Simulation summary

Calculations on strontium manganese platinum oxide (Sr3MnPtO6) (R-3c) with PBE+U yield a maximum local spin moment of 4.580 μB.
Calculations on ordered Ga0.5In1.5O3 (R3) with LDA yield a conduction-band effective mass of 0.17 m_0.
With PBE+D3(BJ), we obtain for ordered Ga0.5Al0.5NO4 (C2) (ε_biax = -1.6% in the (001) plane) a calculated E_g of 4.29 eV.
Calculations on FeCoNi (Imm2) (+1% uniaxial strain along [010]) with PBEsol yield a cell volume per atom of 10.7 Å³/atom.
With PBE+D3(BJ), we obtain for HfSSe (P3m1) (P3m1 site ordering, fraction of unlike pairs = 38%) a lattice parameter along the a axis of 3.657 Å, a unit-cell edge length c of 23.69 Å, a calculated density of 7.009 g/cm³ and a nearest-neighbor distance averaged over all atoms of 2.590 Å.
With GFN1-xTB (tight binding), we obtain for zinc-blende gallium(III) arsenide (ε_biax = -2% in the (001) plane) a cell volume per atom of 23.6 Å³/atom. In the lab, unstrained GaAs (F-43m) shows a volume of 22.59 Å³/atom (diffraction).
Calculations on ordered InP0.5As0.5 (P-4m2) with PBEsol yield a lattice parameter along the a axis of 4.234 Å, a unit-cell edge length c of 5.973 Å, a calculated density of 5.203 g/cm³, a nearest-neighbor distance averaged over all atoms of 2.577 Å, a d_min(In–first shell) of 2.562 Å and a largest In–ligand distance in the first coordination shell of 2.620 Å.
Calculations on Ga7P6As (Imm2) with MACE-MPA-0 (machine-learned potential) yield a ΔH_f of -0.42 eV/atom.
Calculations on potassium arsenide (P6_3/mmc) (in the K3P lattice) with PET-OMAD-S+D3(BJ) (machine-learned potential) yield a bulk elastic modulus of 20 GPa.
With PBEsol, we obtain for palladium platinum cobalt oxide (PdPtCo2O4) (C2/m) a ΔH_f of -0.94 eV/atom.
With PBEsol, we obtain for ordered InTe0.5S0.5 (Cm) a calculated density of 5.832 g/cm³ and a nearest-neighbor distance averaged over all atoms of 2.796 Å.
With HSE06@PBE, we obtain for ordered Cd0.5Mg0.5BrI (Pmm2) a calculated min. direct gap of 3.335 eV.
Calculations on n = 2 Ruddlesden–Popper Sr3Ti2O7 (-0.8% [110] uniaxial strain) with PBE yield an average transverse strain of 0.195 %.
With PBEsol, we obtain for CdZn5S6 (P3m1) a cell volume per atom of 20.0 Å³/atom.
Calculations on ordered Mg0.25Cd0.5Zn0.25O (P3m1) (ε_biax = -1% in the (11-20) plane) with PBE yield a cell volume per atom of 14.5 Å³/atom.
Calculations on ordered SrTe0.75Se0.25 (Pm-3m) with PBE yield a calculated E_g of 1.85 eV.
With PBEsol, we obtain for CaCu5-type YCo5 (ε_biax = +1.5% in the (0001) plane) a cell volume per atom of 13.4 Å³/atom. As measured, unstrained YCo5 (P6/mmm) has a volume of 13.88 Å³/atom (diffraction).
With PBE, we obtain for iron nickel silicide (FeNi3Si2) (P-3m1) (at p = 6 GPa) a lattice parameter along the a axis of 3.862 Å, a unit-cell edge length c of 4.945 Å, a calculated density of 7.488 g/cm³, a nearest-neighbor distance averaged over all atoms of 2.320 Å, a d_min(Ni–first shell) of 2.243 Å and a largest Ni–ligand distance in the first coordination shell of 2.616 Å.
Calculations on ordered AlAs0.5Sb0.5 (P-4m2) with PBE yield a calculated density of 3.888 g/cm³, a nearest-neighbor distance averaged over all atoms of 2.575 Å, a lattice parameter along the a axis of 4.236 Å, a unit-cell edge length c of 11.93 Å and an average nearest-neighbor distance at the 4-coordinate Al site of 2.592 Å.
Calculations on magnesium manganese oxide (MgMnO2) (C2/m) with r2SCAN yield a maximum local spin moment of 4.483 μB.
Calculations on titanium orthosilicate (Pmn2_1) with PBE yield a cell volume per atom of 9.4 Å³/atom.
With PBEsol, we obtain for strontium chloride (Pnnm) a lattice parameter along the a axis of 6.615 Å, a cell parameter along the b axis of 6.646 Å, a unit-cell edge length c of 4.436 Å, a calculated density of 2.700 g/cm³, a nearest-neighbor distance averaged over all atoms of 2.868 Å and a shortest interatomic distance involving Sr of 2.868 Å. Experimentally, SrCl2 (fluorite, Fm-3m) has a density of 3.052 g/cm³ (300 K, X-ray density).
Calculations on RuFeTe4 (P2/m) with PW91 yield a calculated E_g of 0.18 eV.
With mBJ, we obtain for InBNP (P-6m2) a calculated min. direct gap of 1.216 eV.